ordered ZnS₀.₅Se₀.₅ (P3m1, trigonal), P3m1 configuration, 25% heteroatomic pairs; PET-OMat-S (machine-learned potential); V/N 21.9 Å3/atom
NaLaZr₂O₆ (I4̄2m, tetragonal), -3% isotropic strain within the (001) plane; SevenNet-0 (machine-learned potential); V/N 13.4 Å3/atom
ordered SnS₁.₅Se₀.₅ (P3m1, trigonal), at 1.5 gigapascals; r2SCAN+D3(BJ); V/N 22.5 Å3/atom
Ca₈ZnCdO₁₀ (R3̄m, rhombohedral); MACE-MPA-0 (machine-learned potential); V/N 13.6 Å3/atom
Al₂NP (R3m, rhombohedral), +1% isotropic strain within the (112̄0) plane; DFT-LDA; V/N 14.8 Å3/atom
HgTiO₃ (Imma, orthorhombic); CHGNet 0.3.0 (machine-learned potential); V/N 11.7 Å3/atom
Sr2HfRuO6 (P4/mcc), -1.2% biaxial strain in the (001) plane; MACE-MPA-0 (machine-learned potential); V/N 13.1 Å3/atom
SnSi₅Ge₆ (C2, monoclinic), -2% isotropic strain within the (010) plane; PET-MAD-S 1.6 (machine-learned potential); V/N 22.0 Å3/atom
Sn₂Pt₂S₇Se (P3m1, trigonal); rev-vdW-DF2; V/N 21.0 Å3/atom
BaN₂ (C2/c, monoclinic), -3.6% axial strain in the [100] direction; PET-OMat-S (machine-learned potential); V/N 19.2 Å3/atom [expt.: unstrained BaN2 (C2/c): volume = 18.37 Å³/atom (295 K, diffraction)]
Sc4InN5 (Immm), -1.2% uniaxial strain along [001]; PET-MAD-S 1.6 (machine-learned potential); V/N 11.5 Å3/atom
La₂NP (R3̄m, rhombohedral), -0.5% isotropic strain within the (0001) plane; PET-OMAD-S (machine-learned potential); V/N 22.2 Å3/atom
ordered Ga₀.₇₅Al₀.₂₅N (P3m1, trigonal); PET-MAD-S 1.6 (machine-learned potential); V/N 11.1 Å3/atom
HCdOCl (P6₃mc, hexagonal); DFT (PBE); V/N 16.1 Å3/atom [expt.: volume = 14.87 Å³/atom (diffraction)]
Ba₂PtAuAs₂ (P6̄m2, hexagonal); DFT (PBE); V/N 27.3 Å3/atom
ordered Si₀.₅Sn₀.₅ (Cm, monoclinic); DFT (PBE); V/N 27.4 Å3/atom
Li₂Pd₃SN₈ (R3̄m, rhombohedral); MACE-MPA-0 (machine-learned potential); V/N 10.5 Å3/atom
Hf₂MoN₃ (P3̄m1, trigonal), -1.2% isotropic strain within the (0001) plane; r2SCAN meta-GGA; V/N 11.0 Å3/atom
LaAgOTe (P3m1, trigonal); DFT (PBEsol); V/N 25.1 Å3/atom
w-BN; revPBE+D3; V/N 5.9 Å3/atom [expt.: BN (F-43m): volume = 5.91 Å³/atom (diffraction)]
tetragonal perovskite PbVO₃, NM calculation; DFT (PBEsol); V/N 11.4 Å3/atom [expt.: PbVO3 (P4mm): volume = 13.53 Å³/atom (300 K, diffraction)]
In₆WO₁₂ (R3̄, rhombohedral); CHGNet 0.3.0 (machine-learned potential); V/N 12.8 Å3/atom [expt.: volume = 12.19 Å³/atom (diffraction)]
TiAg₃Al₈ (C222, orthorhombic); DFT (PBEsol); V/N 17.5 Å3/atom
TiSiC₂ (P3m1, trigonal), -2.4% axial strain in the [11̄00] direction; DFT (PBE); V/N 11.7 Å3/atom